DFT results

Compound & Symmetry & System & Functional & Remark & Result & experimental value \\
\hline
In2Ga3AlSb6 & No. 8 & - & DFT (PBE) & - & cell length a 23.37 Å; b-axis lattice constant 4.494 Å; unit cell dimension c 7.799 Å; crystallographic density Dx 5.143 g/cm³; average nearest-neighbor distance ⟨dNN⟩ 2.720 Å; lattice parameter β (conventional cell) 109.4 degrees & - \\
MnI2 & No. 164 & at 4 GPa & HSE06 hybrid DFT & not the ground state & theoretical band gap Eg 2.62 eV & MnI2 (P-3m1): band gap = 4.4 eV (film, 1 layer, scanning tunnelling microscopy and spectroscopy) \\
K2AuYCl6 & No. 225 & on the lattice of K2AuSbCl6 & LAK & - & theoretical minimum direct energy gap 3.270 eV & - \\
MgCd2STe2 & No. 44 & +3% biaxial strain in the (100) plane & PBE+D3(BJ) & - & theoretical band gap Eg 0.53 eV & - \\
Ba4EuAl2Si7 & No. 12 & - & PBE+U & - & cell length a 8.423 Å; b-axis lattice constant 10.24 Å; unit cell dimension c 18.14 Å; lattice parameter β (conventional cell) 103.3 degrees & - \\
Ti4Mo2CN & No. 164 & at 2 GPa & DFT (PBE) & - & density of electronic states g(E) within roughly 0.2 eV on either side of the Fermi level 0.898 states/eV per atom & - \\
ilmenite CdTiO3 & - & - & SevenNet-l3i5 (machine-learned potential) & - & energy difference ΔE with respect to the Imma phase -46.16 meV atom⁻¹ & - \\
Ge2SiN4 & No. 6 & - & DFT (PBE) & doubtful & hole conductivity effective mass (directional harmonic mean) 1.543 mₑ & - \\
Fe2SeTe & - & 2D sheet & DFT (PBE) & - & magnetic moment 0.91 Bohr magnetons per atom & - \\
HFeO2 & No. 2 & - & DFT (PBE) & - & cell length a 4.857 Å; b-axis lattice constant 4.920 Å; unit cell dimension c 6.258 Å; crystallographic density Dx 4.142 g/cm³; average nearest-neighbor distance ⟨dNN⟩ 1.572 Å & HFeO2 (orthorhombic): density = 4.26 g/cm³ (298 K) \\
Co4NiSi10 & C2/m & +1.6% uniaxial strain along [001] & GFN1-xTB (tight binding) & - & E(ε) − E(0) 0.869 meV atom⁻¹; axial stress under uniaxial loading (tensile positive) 1.170 GPa & - \\
calcite CaCO3 & R-3c & +1.5% shear strain between [1-100] and [0001] & LAK & - & E(ε) − E(0) 0.372 meV atom⁻¹; shear component of the stress tensor 0.623 GPa & - \\
Pb2ZrTiO6 & No. 107 & +1.5% biaxial strain in the (001) plane, other dimensions held & PBEsol0 & - & theoretical minimum direct energy gap 4.293 eV & - \\
Y3AlO6 & No. 146 & - & DFT (PBEsol) & - & V/N 12.5 Å^3/atom & - \\
SiSnO4 & Cmmm & - & DFT (PBEsol) & - & average electron effective mass 0.27 mₑ & - \\
LaIrSi3 & No. 107 & -1% biaxial strain in the (001) plane & PET-OMat-S (machine-learned potential) & - & V/N 18.0 Å^3/atom & unstrained LaIrSi3 (I4mm): volume = 18.04 Å³/atom (diffraction) \\
Au2In & No. 194 & on the lattice of Cu2In & DFT (PBEsol) & - & density of electronic states g(E) within roughly 0.2 eV on either side of the Fermi level 0.150 states/eV per atom & - \\
CdZn2Te3 & No. 119 & +4.5% shear strain between [001] and [110] & r2SCAN+D3(BJ)-ATM & - & lowest zone-centre optic mode frequency (negative when imaginary) 40.24 cm^-1 & - \\
YNbO4 & No. 115 & - & r2SCAN meta-GGA & doubtful & hole conductivity effective mass (directional harmonic mean) 1.389 mₑ & - \\
In3AlP2As2 & No. 160 & - & SevenNet-l3i5 (machine-learned potential) & - & V/N 26.4 Å^3/atom & - \\
SrAg2ZrSe4 & Cmm2 & - & DFT (PBE) & - & crystallographic density Dx 5.691 g/cm³; average nearest-neighbor distance ⟨dNN⟩ 2.689 Å; cell length a 9.168 Å; b-axis lattice constant 9.808 Å; unit cell dimension c 4.611 Å; d_avg (Se site to first-shell neighbours) 2.747 Å & - \\
NaNi2 & Fd-3m & - & r2SCAN meta-GGA & doubtful & V/N 14.0 Å^3/atom & - \\
Pd2AuIn & No. 225 & at 10 GPa & DFT (PBEsol) & - & density of electronic states g(E) within roughly 0.2 eV on either side of the Fermi level 0.362 states/eV per atom; average Fermi velocity 9.349 10⁵ m/s & - \\
Pd5TlAs & No. 123 & -2% uniaxial strain along [100] & r2SCAN meta-GGA & - & density of electronic states g(E) within roughly 0.2 eV on either side of the Fermi level 0.154 states/eV per atom; E(ε) − E(0) 1.813 meV atom⁻¹; axial stress under uniaxial loading (tensile positive) -1.785 GPa & - \\
WVS4 & No. 187 & -3% biaxial strain in the (0001) plane, other dimensions held & PBE+D3(BJ) & - & average nearest-neighbor distance ⟨dNN⟩ 2.351 Å; shortest V–X distance (X in the first shell) 2.316 Å; distance from vanadium to the furthest atom in its first coordination sphere 2.316 Å & - \\
fcc Cu & - & - & SevenNet-0 (machine-learned potential) & - & arithmetic mean of the Voigt and Reuss shear moduli 37.86 GPa; Young's modulus (Voigt–Reuss–Hill average) 104.4 GPa; single-crystal elastic constant C11 175.9 GPa; single-crystal elastic constant C12 126.6 GPa; single-crystal elastic constant C44 50.51 GPa; polycrystalline Poisson's ratio ν (Hill average) 0.378 & shear modulus = 48.3 GPa (293 K, isotropic aggregate), Young's modulus = 130 GPa (fcc), C11 = 168.4 GPa (cubic, single crystal, 298 K), C12 = 121.4 GPa (cubic, single crystal, 298 K), C44 = 75 GPa (single crystal, 300 K), Poisson's ratio = 0.34 (fcc, 298 K) \\
Mn2SeTe & No. 187 & +0.5% biaxial strain in the (11-20) plane & DFT (PBE) & doubtful & density of electronic states g(E) within roughly 0.2 eV on either side of the Fermi level 0.085 states/eV per atom & - \\
V2RuCoSi2 & No. 166 & -0.5% biaxial strain in the (0001) plane & DFT (PBE) & - & density of electronic states g(E) within roughly 0.2 eV on either side of the Fermi level 0.937 states/eV per atom & - \\
ZrGeO4 & I-4m2 & - & HSEsol & - & theoretical band gap Eg 4.94 eV & - \\
Nb2ZrTi2N5 & No. 8 & - & DFT (PBE) & - & theoretical band gap Eg 0.00 eV & - \\
Sn4S5Se3 & No. 8 & - & PET-MAD-S 1.6 (machine-learned potential) & - & arithmetic mean of the Voigt and Reuss shear moduli 25.93 GPa; Young's modulus (Voigt–Reuss–Hill average) 64.95 GPa; polycrystalline Poisson's ratio ν (Hill average) 0.253; longitudinal wave velocity of the polycrystalline aggregate 4.017 km s⁻¹; shear sound speed (polycrystalline) 2.311 km s⁻¹; elastic Debye temperature θD 261.8 K & - \\
Ga3Al2P4As & No. 8 & - & DFT-LDA & doubtful & average electron effective mass 0.36 mₑ & - \\